## IrRh3 (Pm-3m), (111) surface, 6.6 Å film
optB88-vdW results
theoretical VBM–CBM gap: 0.00 eV

## Ca<sub>2</sub>PbSnO<sub>6</sub>, (010)-cut slab, about 12 Å thick (on the ordered crystal's own axes), with S for the outermost O
HSE12 results
theoretical VBM–CBM gap: 2.31 eV

## ordered CoSbTe<sub>0.25</sub>S<sub>0.75</sub> (P1)
r²SCAN results
theoretical density: 7.259 g/cm³
mean nearest-neighbor separation: 2.391 Å
unit-cell parameter a: 5.934 Å
unit-cell edge length b: 6.160 Å
lattice parameter c: 6.163 Å
average distance from S to its 4 nearest neighbors: 2.407 Å

## PtPd<sub>2</sub>Ag<sub>6</sub> (C2/m), (100) surface plane, 8.4 Å film
GGA-PBEsol results
average DOS within approximately ±0.2 eV of the Fermi level: 0.356 states/eV per atom

## AuBi<sub>2</sub>Sb (R-3m), (11-20) surface plane, 10.7 Å film
r²SCAN results
theoretical VBM–CBM gap: 0.00 eV

## Y<sub>2</sub>NiAs<sub>2</sub> (P6<sub>3</sub>/mmc)
HSE03 results
theoretical VBM–CBM gap: 0.00 eV

## H2CuSe2O6 (P21/c), Cr substituting for Cu, 1 in 4
LC-ωPBE results
remark: not the ground state; doubtful
theoretical largest eigenvalue gap in the neighborhood of the Fermi level: 4.897 eV

## Sr<sub>2</sub>CaPd<sub>3</sub>Sb<sub>4</sub> (P-4m2)
SOGGA11 results
average DOS within approximately ±0.4 eV of the Fermi level: 0.415 states/eV per atom

## Ga<sub>6</sub>N<sub>5</sub>Sb (Pm), neutral gallium-site vacancy (site 4 of 6), 24-atom cell, from the pure elements
GGA-PBEsol results
formation energy: 3.86 eV

## corundum-type In<sub>2</sub>S<sub>3</sub>, (11-20) surface plane, 6.6 Å film
r²SCAN results
theoretical E<sub>g</sub> (direct): 1.208 eV
experiment: bulk In2S3 (β, I41/amd): smallest direct gap = 2.0 eV (300 K, optical)

## GaAlSb2 (Pmn21), (100) surface, 4.3 Å film
HSE results
γ<sub>surf</sub>: 0.45 J m⁻²

## Ca<sub>4</sub>Ag<sub>4</sub>Bi<sub>3</sub>Sb (Pm)
HSE results
formation enthalpy: -0.69 eV/atom

## Y<sub>2</sub>SbTe (P4/mmm), (110) surface plane, 9.2 Å film
HISS+SOC results
remark: doubtful
E<sub>vac</sub> − E<sub>F</sub>: 3.07 eV

## NiCuAl<sub>2</sub> (Fm-3m), (110) surface plane, 4.1 Å film
PET-OMat-S (machine-learned potential) results
γ<sub>surf</sub>: 1.27 J m⁻²

## AuBiO<sub>2</sub>, (001)-cut slab, about 12 Å thick (on the ordered crystal's own axes)
HISS results
ionization energy: 5.52 eV

## Ca<sub>2</sub>Mg<sub>5</sub>As<sub>3</sub>N<sub>2</sub> (I4/mmm), neutral calcium-site vacancy, 24-atom cell
HSE12s results
average DOS within approximately ±0.4 eV of the Fermi level: 0.497 states/eV per atom

## SrGa<sub>4</sub>O<sub>7</sub> (C2/c), selenium substitutional on oxygen (site 1 of 4), 1 in 14
DD-r²SCANH results
theoretical largest eigenvalue gap in the neighborhood of the Fermi level: 3.885 eV
theoretical HOMO-LUMO gap: 3.885 eV

## AuCu3-type YPd<sub>3</sub>
HSE results
remark: doubtful: it includes the strain energy of another functional's geometry
formation enthalpy: -1.08 eV/atom
experiment: formation enthalpy = -316 kJ/mol (direct synthesis calorimetry)

## SrY<sub>2</sub>Sn<sub>9</sub> (P4/mmm), neutral tin-site vacancy (site 4 of 4), 24-atom cell
rSCAN results
average DOS within approximately ±0.4 eV of the Fermi level: 0.450 states/eV per atom

## Ba2Ag4Sn3Bi (P-4m2), neutral Ba-on-Ag antisite (site 2 of 3), 30-atom cell
GGA-PBEsol results
average DOS within approximately ±0.4 eV of the Fermi level: 0.455 states/eV per atom

## L12 Fe<sub>3</sub>Al
r²SCAN results
unit-cell parameter a: 3.643 Å
theoretical density: 6.680 g/cm³
mean nearest-neighbor separation: 2.576 Å
average distance from Al to its 12 nearest neighbors: 2.576 Å
experiment: Fe3Al (Fm-3m): density = 6.72 g/cm³

## CoSi<sub>4</sub> (I4/mmm), palladium substitutional on cobalt, 1 in 5
HSE results
ΔE<sub>sub</sub>: 0.85 eV

## Sr<sub>3</sub>Mg<sub>2</sub>Al<sub>4</sub> (C2/m), (110) surface plane, 8.8 Å film
HISS results
theoretical VBM–CBM gap: 0.00 eV

## Zr<sub>3</sub>CoSi<sub>3</sub> (C2/m), hafnium substitutional on zirconium (7-fold site), 1 in 18
BLYP results
remark: doubtful: it includes the strain energy of another functional's geometry
ΔE<sub>sub</sub>: 0.29 eV

## GaAl<sub>6</sub>As<sub>7</sub> (R3), silicon substitutional on arsenic (site 1 of 3), 1 in 28
r²SCAN results
ΔE<sub>sub</sub>: 2.36 eV

## Ta<sub>4</sub>Al<sub>2</sub>CN (P-3m1)
r²SCAN results
formation enthalpy: -0.68 eV/atom

## Co<sub>3</sub>Si<sub>2</sub> (P-3m1), (10-10) surface plane, 9.7 Å film
DFT-LDA results
remark: doubtful: it includes the strain energy of another functional's geometry
γ<sub>surf</sub>: 3.62 J m⁻²

## Ag2Zn3Ga2 (C2/m), (001) surface, 19.6 Å film
HSE results
E<sub>vac</sub> − E<sub>F</sub>: 4.33 eV

## fcc VH<sub>2</sub>, tin substitutional on vanadium, 1 in 16
GGA-PBEsol results
remark: doubtful: the result may have an error that comes from the set-up or the analysis
maximum local spin moment: 0.235 μB

## Ga2PbBr6 (R3), neutral Cu interstitial, 36-atom cell, from the pure elements
rVV10 results
formation energy: 2.00 eV

## LaY<sub>4</sub>Al<sub>2</sub> (R-3m), (10-11) surface plane, 9.0 Å film
HSE results
theoretical VBM–CBM gap: 0.00 eV

## MgLa<sub>3</sub>Al, (001)-cut slab, about 11 Å thick ({110} on the underlying tetragonal axes), with Lu for the outermost La
HSE results
theoretical VBM–CBM gap: 0.00 eV